DFT results

With DD-r2SCANH with spin-orbit coupling, we obtain for 1T-ZrS2 (space group P-3m1) a calculated band gap of 1.86 eV. In the lab, it shows a band gap of 1.68 eV (1T octahedral layered).
Calculations on 2H delafossite CuCrO$_{2}$ with r2SCAN+U yield a calculated band gap of 2.50 eV. When CuCrO2 (R-3m) is measured, the band gap is 3.2 eV.